Calculated properties

1. TiNbTa2S8 (space group Pmm2): rVV10 (remark: without LO-TO splitting) top zone-centre optical mode 381 cm^-1
2. Sc2Sr2O5 (space group C2/m), at 10 GPa: SevenNet-0 (machine-learned potential) V/N 13.3 Å³/atom
3. ordered In0.25Ga0.5Al0.25P (space group C2/m): GFN1-xTB (tight binding) V/N 18.7 Å³/atom
4. BaMg2Si2 (space group I4/mmm): MS2 mean density of states in a window of roughly ±0.2 eV centred on E_F 0.152 states/eV per atom
5. Al2YSc2N5 (space group R3m), +1.5% biaxial strain in the (0001) plane: DFT-LDA total energy per atom referenced to zero strain 6.901 meV/atom, mean in-plane stress (negative in compression) 7.304 GPa
6. Lu6As2PSb3 (space group C2/m): DFT (PBEsol) V/N 24.0 Å³/atom
7. CrNb4 (space group I4/m): RPA@r²SCAN (remark: doubtful: it includes the strain energy of another functional's geometry) formation energy 0.07 eV/atom
8. Ca2Rh3Zn (space group R-3m): SG4 V/N 17.4 Å³/atom
9. ordered W0.5Mo0.5Se2 (space group R3m): GW (G0W0@HSE06) theoretical electronic band gap 1.58 eV [experiment: W0.5Mo0.5Se2 (monolayer, P63/mmc): optical gap = 1.57 eV (monolayer, 300 K, photoluminescence)]
10. VWTiC3 (space group P3m1), +1% biaxial strain in the (10-10) plane, other dimensions held: PET-OMAD-S (machine-learned potential) total energy per atom referenced to zero strain 3.804 meV/atom, mean in-plane stress (negative in compression) 6.294 GPa
11. Pt5Co (space group P4/mmm): DFT (PBEsol) minimum optical phonon frequency ω_min at the Γ point (imaginary modes negative) 56.98 cm^-1
12. ordered NiS0.5Te0.5 (space group P-4m2): SCAN mean density of states in a window of roughly ±0.2 eV centred on E_F 0.776 states/eV per atom, ⟨v_F⟩ 3.631 10⁵ m/s
13. Al2O3 (space group P6_3/mmc), at 8 GPa: HLE16 theoretical electronic band gap 5.98 eV [experiment: Al2O3 (phase not stated) at ambient pressure: band gap = 8.8 eV]
14. LaCo2Ge2 (space group I4/mmm): PET-OMat-S (machine-learned potential) V/N 17.3 Å³/atom
15. Cu3Si (space group Cmmm): MACE-MPA-0 (machine-learned potential) (remark: doubtful: it relaxed to a cell whose proportions differ from the given one's by over 8%) formation energy -0.02 eV/atom [experiment: Cu3Si (phase not stated): formation enthalpy = -13.6 kJ/mol, or -0.0352 eV/atom]
16. Zn3La (space group P6_3/mmc): r2SCAN meta-GGA formation energy -0.31 eV/atom